Calculated properties

HSE predicts that strontium monofluorophosphate (SrPO<sub>3</sub>F) in P2<sub>1</sub>/c has a computed direct gap E<sub>g</sub>^dir of 7.09 eV.
HSE gives Rb<sub>2</sub>HfBr<sub>6</sub> in P6<sub>3</sub>mc a computed direct gap E<sub>g</sub>^dir of 4.28 eV.
r²SCAN predicts that Na4ZnPCl3 in P63/mmc has a computed direct gap E<sub>g</sub>^dir of 2.06 eV.
HSE predicts that KAuSe<sub>2</sub> in P4/mbm has a computed direct gap E<sub>g</sub>^dir of 1.90 eV and a computed SOC-corrected band gap of 1.60 eV.
HSE predicts that NaCd<sub>2</sub>SbTe in P-3m1 has a computed direct gap E<sub>g</sub>^dir of 0.69 eV.
HSE gives YPaPoO<sub>6</sub> in C2/m a computed direct gap E<sub>g</sub>^dir of 4.18 eV.
HSE gives CsTaSeF<sub>4</sub> in Ama2 a computed direct gap E<sub>g</sub>^dir of 2.44 eV.
HSE predicts that AgTaO3 in R-3c has a computed direct gap E<sub>g</sub>^dir of 3.54 eV and a computed SOC-corrected band gap of 3.40 eV.
HSE predicts that RbCu<sub>2</sub>TaS<sub>4</sub> in Pma2 has a computed direct gap E<sub>g</sub>^dir of 3.24 eV.
HSE predicts that B<sub>2</sub>OS<sub>2</sub> in Cmcm has a computed direct gap E<sub>g</sub>^dir of 4.00 eV.
HSE gives Sn<sub>5</sub>SiO<sub>4</sub>(PO<sub>4</sub>)<sub>2</sub> in Iba2 a computed direct gap E<sub>g</sub>^dir of 4.33 eV.
r²SCAN predicts that LiLa<sub>2</sub>O<sub>2</sub>(PO<sub>4</sub>) in P2/c has a computed direct gap E<sub>g</sub>^dir of 4.98 eV.
HSE gives Rb<sub>2</sub>SrTa<sub>2</sub>O<sub>7</sub> in I4/mmm a computed direct gap E<sub>g</sub>^dir of 4.15 eV.
HSE predicts that K<sub>2</sub>BaSrAs<sub>2</sub> in R3m has a computed direct gap E<sub>g</sub>^dir of 1.88 eV.
HSE predicts that rhombohedral lanthanum tungsten nitride has a computed direct gap E<sub>g</sub>^dir of 2.27 eV and a computed SOC-corrected band gap of 1.94 eV. In experiments on LaWN3 (R3c), the smallest direct gap is 2.2 eV (powder) and the band gap is 1.2 eV (powder).
GGA-PBE predicts that LiAlSe2 in #156 has a computed direct gap E<sub>g</sub>^dir of 0.93 eV. When LiAlSe2 (Pna21) is measured, the band gap is 3.6 eV (powder, optical band gap).